Ca$_2$MgS$_3$(10-10) surface [P-3m1, No. 164], 10.1 Å film by r²SCAN+rVV10 => surface formation energy 1.33 J m-2
Lu$_3$Pd$_4$ [R-3, No. 148], Cu incorporated on the Pd sublattice (Cu$_{\mathrm{Pd}}$) (site 2 of 3), 1 in 16 by PBEsol => energy of substitution 1.33 eV
CuAlSSe(010) surface [Cc, No. 9], 15.3 Å film by PBEsol => surface formation energy 0.53 J m-2
Ni2PTe2 [P63/mmc], sheet, 1 layer by LDA => density of electronic states g(E) within roughly 0.2 eV on either side of the Fermi level 0.535 states/eV per atom
Fe$_5$Co$_4$Ni(110) surface [P4/m, No. 83], 8.8 Å film by HSE06 => calculated VBM–CBM gap 0.00 eV
VNi$_2$Ge(010) surface [P2$_1$/m, No. 11], 5.7 Å film by r²SCAN => density of electronic states g(E) within roughly 0.2 eV on either side of the Fermi level 0.973 states/eV per atom
BTeS [P-1, No. 2] by r²SCAN => m$_h$* (harmonic average over directions) 0.454 mₑ
BeSiSb$_2$ [I-42d, No. 122], Al incorporated on the Si sublattice (Al$_{\mathrm{Si}}$), 1 in 8 by PBEsol => calculated widest DOS gap near the Fermi level E$_F$ 0.259 eV, calculated gap between the highest occupied and lowest unoccupied levels 0.000 eV
Ti$_4$IrAu [P4/mmm, No. 123] by LDA => density of electronic states g(E) within roughly 0.4 eV on either side of the Fermi level 0.630 states/eV per atom
Sc$_3$Mo$_4$(100) surface [I4/mmm, No. 139], 7.9 Å film by PBEsol => density of electronic states g(E) within roughly 0.2 eV on either side of the Fermi level 1.499 states/eV per atom
LaY4Al5 [P4/mmm], (110) surface, 10.2 Å film by HSE06 (remark: doubtful: it includes the strain energy of another functional's geometry) => surface formation energy 1.09 J m-2
Ti$_2$Nb$_3$CN$_4$ [P-6m2, No. 187], neutral vacancy on the Nb sublattice (V$_{\mathrm{Nb}}$) (site 2 of 2), 40-atom cell by r²SCAN => density of electronic states g(E) within roughly 0.4 eV on either side of the Fermi level 0.422 states/eV per atom
Ca2CdI6 [P-31m], neutral Ca interstitial, 27-atom cell by HSE06+D3(BJ) (remark: doubtful) => calculated widest DOS gap near the Fermi level E$_F$ 2.660 eV, net spin magnetization integrated over the cell 2 μ_B, maximum spin magnetic moment on a single atom 0.299 μ_B
HgPo(10-10) surface [P3$_1$21, No. 152], 13.3 Å film by PBEsol => calculated minimum direct energy gap 0.331 eV
Pd$_4$CuSn(010) surface [C2/m, No. 12], 17.2 Å film by PBEsol => density of electronic states g(E) within roughly 0.2 eV on either side of the Fermi level 0.481 states/eV per atom
VBiO3 [Pnma] by HSE12 => maximum spin magnetic moment on a single atom 1.668 μ_B
Mo$_3$IrPt$_2$(100) surface [P2/m, No. 10], 4.9 Å film by LDA => density of electronic states g(E) within roughly 0.2 eV on either side of the Fermi level 0.839 states/eV per atom
PbTi$_2$O$_5$ [Pmmn, No. 59] by HSE06 => lattice parameter along the a axis 3.706 Å, cell length b 11.57 Å, cell parameter along the c axis 5.297 Å, crystallographic density D$_x$ 5.596 g/cm³, mean nearest-neighbour distance 1.900 Å, minimum distance between any two atoms 1.693 Å
BaMn2Bi2 [I4/mmm] by HSEsol (remark: not the ground state) => net magnetization 1.89 Bohr magnetons per atom
CdZn$_2$Te$_3$(100) surface [Cmc2$_1$, No. 36], 13.1 Å film by HSEsol => ionization potential (IP) 5.90 eV
Sr$_2$IrNi [R3m, No. 160], Rh incorporated on the Ir sublattice (Rh$_{\mathrm{Ir}}$), 1 in 7 by HSE06 => density of electronic states g(E) within roughly 0.4 eV on either side of the Fermi level 0.566 states/eV per atom
Rh$_7$Al$_3$ [C2/m, No. 12] by AM05 (remark: doubtful: it includes the strain energy of another functional's geometry) => enthalpy of formation -0.56 eV per atom
Co$_3$NiO$_8$ [R-3m, No. 166] by LDA => density of electronic states g(E) within roughly 0.4 eV on either side of the Fermi level 0.778 states/eV per atom, spin polarization near the Fermi level -29.81 %, maximum spin magnetic moment on a single atom 0.492 μ_B
K$_2$SbBr$_5$ [C2, No. 5] by PBEsol => V/N 41.4 Å³ per atom
akimotoite (MgSiO3) [R-3], Sb substituting for Si, 1 in 8 by PET-OMat-S (machine-learned potential) => energy of substitution 6.27 eV
TiAl$_3$, (111)-oriented film, about 11 Å thick by BEEF-vdW => density of electronic states g(E) within roughly 0.2 eV on either side of the Fermi level 0.381 states/eV per atom
Ti$_4$SnC$_2$P(11-20) surface [P-6m2, No. 187], 7.9 Å film by r²SCAN+D3(BJ)-ATM => surface formation energy 2.50 J m-2
La$_2$ZrRuAs$_2$O$_2$ [P-4m2, No. 115] by TM => V/N 19.0 Å³ per atom
Fe$_4$Co$_3$(0001) surface [R-3m, No. 166], 17.0 Å film by PBEsol => maximum spin magnetic moment on a single atom 2.985 μ_B
Ta$_4$Rh$_5$In(110) surface [P4/mmm, No. 123], 8.1 Å film by PBEsol => surface formation energy 2.55 J m-2
Ca$_2$TiPt$_3$Si$_4$ [C222, No. 21], Cu incorporated on the Pt sublattice (Cu$_{\mathrm{Pt}}$) (4-fold site), 1 in 9 by r²SCAN => energy of substitution 1.76 eV
Ba2Si [Pnma] by WC (remark: doubtful: it includes the strain energy of another functional's geometry) => enthalpy of formation -0.48 eV per atom; vs experiment: formation enthalpy = -107 kJ/mol (powder, Knudsen effusion vapour pressures)